{"formula": "monoclinic H2MnP2O7", "sg": "#15", "case": "Au at the Mn position (Au_Mn), 1 in 4", "xc": "HISS", "calculated widest gap near the Fermi level [eV]": 4.754, "calculated gap between filled and empty levels [eV]": 0.291, "net spin moment of the cell [μB]": 14, "largest spin moment on one atom [μB]": 4.450}
{"formula": "RbFeSe2", "sg": "C2/c", "case": "neutral Se vacancy, 32-atom cell", "xc": "HSE", "calculated widest gap near the Fermi level [eV]": 2.090, "calculated gap between filled and empty levels [eV]": 2.090, "net spin moment of the cell [μB]": 0.000, "largest spin moment on one atom [μB]": 3.712}
{"formula": "Cd2Zn2SeTe3", "sg": "P-4m2", "case": "Br substituting for Te (next to 4 Cd), 1 in 12", "xc": "HSE", "calculated widest gap near the Fermi level [eV]": 1.391, "calculated gap between filled and empty levels [eV]": 0.000}
{"formula": "triclinic Ni2Ca2OF11", "sg": "#1", "case": "close pair", "xc": "HSE", "remark": "doubtful: the cell isn't fully relaxed", "calculated widest gap near the Fermi level [eV]": 2.824, "calculated gap between filled and empty levels [eV]": 2.824, "net spin moment of the cell [μB]": 2, "largest spin moment on one atom [μB]": 0.934, "interaction energy of the pair (negative for attraction) [eV]": 0.019}
{"formula": "orthorhombic Bi2Ca2O7", "sg": "#74", "case": "Mo at the Bi position (Mo_Bi) (site 2 of 2), 1 in 8", "xc": "GGA-PBEsol", "calculated widest gap near the Fermi level [eV]": 0.685, "calculated gap between filled and empty levels [eV]": 0.000}
{"formula": "trirutile Ta2MgO6", "case": "As at the O position (As_O) (site 2 of 2), 1 in 24", "xc": "revPBE0", "calculated widest gap near the Fermi level [eV]": 2.515, "calculated gap between filled and empty levels [eV]": 2.515, "net spin moment of the cell [μB]": 1, "largest spin moment on one atom [μB]": 0.431, "expt.": "undoped Ta2MgO6 (P42/mnm): band gap 4.28 eV (absorption edge in optical transmission)"}
{"formula": "monoclinic Bi2ZnBa2", "sg": "#15", "xc": "HISS", "calculated widest gap near the Fermi level [eV]": 0.706, "calculated gap between filled and empty levels [eV]": 0.706}
{"formula": "rhombohedral TaS2H", "sg": "#160", "xc": "HSE06+D3(BJ)", "calculated widest gap near the Fermi level [eV]": 2.728, "calculated gap between filled and empty levels [eV]": 2.728}
{"formula": "monoclinic AlGa3N3P", "sg": "#6", "xc": "r²SCAN", "calculated widest gap near the Fermi level [eV]": 0.256, "calculated gap between filled and empty levels [eV]": 0.256}
{"formula": "Mg2GaPN4", "sg": "Pmn21", "case": "Hg substituting for Ga, 1 in 4", "xc": "HSE", "remark": "doubtful: the cell isn't fully relaxed", "calculated widest gap near the Fermi level [eV]": 2.295, "calculated gap between filled and empty levels [eV]": 0.957, "net spin moment of the cell [μB]": 1, "largest spin moment on one atom [μB]": 0.442}
{"formula": "trigonal Nb2Na2Se3S", "sg": "#156", "xc": "TASK", "calculated widest gap near the Fermi level [eV]": 1.039, "calculated gap between filled and empty levels [eV]": 1.039}
{"formula": "tetragonal NaRbS", "sg": "#129", "case": "Zn at the Na position (Zn_Na), 1 in 8", "xc": "HSE", "remark": "doubtful: the moment doesn't fit the electron count, so bands are partly filled on this k-mesh", "calculated widest gap near the Fermi level [eV]": 2.635, "calculated gap between filled and empty levels [eV]": 0.000, "net spin moment of the cell [μB]": 0.739, "largest spin moment on one atom [μB]": 0.038}
{"formula": "beta-TaBiO4", "xc": "HSE", "calculated widest gap near the Fermi level [eV]": 4.253, "calculated gap between filled and empty levels [eV]": 4.253, "expt.": "band gap 3.06 eV (powder, UV-vis diffuse reflectance)"}
{"formula": "trigonal Cd4Mg2SeTe5", "sg": "#156", "case": "As at the Te position (As_Te) (site 1 of 5), 1 in 15", "xc": "MS0", "remark": "doubtful: the moment doesn't fit the electron count, so bands are partly filled on this k-mesh", "calculated widest gap near the Fermi level [eV]": 0.906, "calculated gap between filled and empty levels [eV]": 0.000}
{"formula": "trigonal Ga7InTe3Se5", "sg": "#156", "case": "neutral Te antisite on the Se site (Te_Se) (site 1 of 5), 48-atom cell", "xc": "HSE06+D3(BJ)", "calculated widest gap near the Fermi level [eV]": 1.023, "calculated gap between filled and empty levels [eV]": 1.023}
{"formula": "Ga8P7As", "sg": "Fmm2", "case": "neutral P vacancy (site 2 of 3), 32-atom cell", "xc": "HSE", "calculated widest gap near the Fermi level [eV]": 1.154, "calculated gap between filled and empty levels [eV]": 0.000}
{"formula": "tetragonal AlTlAg2S4", "sg": "#82", "xc": "r²SCAN", "calculated widest gap near the Fermi level [eV]": 1.505, "calculated gap between filled and empty levels [eV]": 0.877}
{"formula": "chalcopyrite SnCdAs2", "sg": "#122", "case": "Se at the Cd position (Se_Cd), 1 in 8", "xc": "HSE", "calculated widest gap near the Fermi level [eV]": 0.466, "calculated gap between filled and empty levels [eV]": 0.466, "expt.": "undoped SnCdAs2 (chalcopyrite, I-42d): band gap 0.26 eV (298 K)"}
{"formula": "orthorhombic In3Sc2YN6", "sg": "#47", "case": "O at the N position (O_N) (next to 2 In and 4 Sc), 1 in 12", "xc": "HSE", "calculated widest gap near the Fermi level [eV]": 0.897, "calculated gap between filled and empty levels [eV]": 0.000}
{"formula": "corundum-type In2O3", "case": "Y at the In position (Y_In), 1 in 12", "xc": "vdW-DF2", "calculated widest gap near the Fermi level [eV]": 1.442, "calculated gap between filled and empty levels [eV]": 1.442, "expt.": "undoped In2O3 (corundum type, R-3c): band gap 3.0 eV (approximate)"}
{"formula": "trigonal CrLaP2O8", "sg": "#147", "case": "Ge at the P position (Ge_P), 1 in 6", "xc": "DD-RSH-CAM", "calculated widest gap near the Fermi level [eV]": 5.704, "calculated gap between filled and empty levels [eV]": 2.279, "net spin moment of the cell [μB]": 8, "largest spin moment on one atom [μB]": 2.595}
{"formula": "rhombohedral Y3NO3", "sg": "#166", "case": "As at the N position (As_N), 1 in 4", "xc": "HSE", "calculated widest gap near the Fermi level [eV]": 2.475, "calculated gap between filled and empty levels [eV]": 2.475}
{"formula": "PbZnTe2", "case": "neutral Te vacancy (next to 3 Pb) in a sheet, 36-atom cell", "xc": "GGA-PBEsol", "calculated widest gap near the Fermi level [eV]": 0.529, "calculated gap between filled and empty levels [eV]": 0.529}
{"formula": "Ti2PtPdGe2", "sg": "Pm", "case": "neutral Pd-on-Pt antisite (site 3 of 4), 48-atom cell", "xc": "HSEsol", "calculated widest gap near the Fermi level [eV]": 1.155, "calculated gap between filled and empty levels [eV]": 1.155}
{"formula": "tetragonal HgAg2Br4", "sg": "#121", "xc": "r²SCAN+D4", "calculated widest gap near the Fermi level [eV]": 1.470, "calculated gap between filled and empty levels [eV]": 1.470}
{"formula": "orthorhombic GaInAsSb", "sg": "#25", "xc": "SOGGA11-X", "remark": "doubtful", "calculated widest gap near the Fermi level [eV]": 1.386, "calculated gap between filled and empty levels [eV]": 1.386}
{"formula": "Ga7AlTe3Se5", "sg": "P3m1", "xc": "BEEF-vdW", "calculated widest gap near the Fermi level [eV]": 0.589, "calculated gap between filled and empty levels [eV]": 0.589}
{"formula": "AlCl6Cs2Rb", "sg": "No. 225", "case": "potassium dopant on a rubidium site, 1 of 4 replaced", "xc": "revPBE0", "calculated widest gap near the Fermi level [eV]": 6.710, "calculated gap between filled and empty levels [eV]": 6.710}
{"formula": "triclinic NbS3", "xc": "HSE06+D3(BJ)", "calculated widest gap near the Fermi level [eV]": 0.987, "calculated gap between filled and empty levels [eV]": 0.987, "expt.": "band gap 1.0 eV (photoconduction edge)"}
{"formula": "In2SnTeO8", "sg": "Cmmm", "xc": "HSE", "calculated widest gap near the Fermi level [eV]": 2.445, "calculated gap between filled and empty levels [eV]": 2.445}
{"formula": "orthorhombic CuSiO3", "sg": "#51", "xc": "GW (G₀W₀@HSE06)", "remark": "not the ground state; doubtful", "calculated widest gap near the Fermi level [eV]": 6.119, "expt.": "CuSiO3 (dehydrated dioptase, R-3): band gap 3.52 eV (powder, 300 K, UV-VIS reflectance)"}
{"formula": "beta-TaLi3O4", "case": "Nb at the Ta position (Nb_Ta), 1 in 4", "xc": "HSE03", "calculated widest gap near the Fermi level [eV]": 5.602, "calculated gap between filled and empty levels [eV]": 5.602, "expt.": "undoped TaLi3O4 (C2/c): smallest direct gap 4.85 eV (diffuse reflectance)"}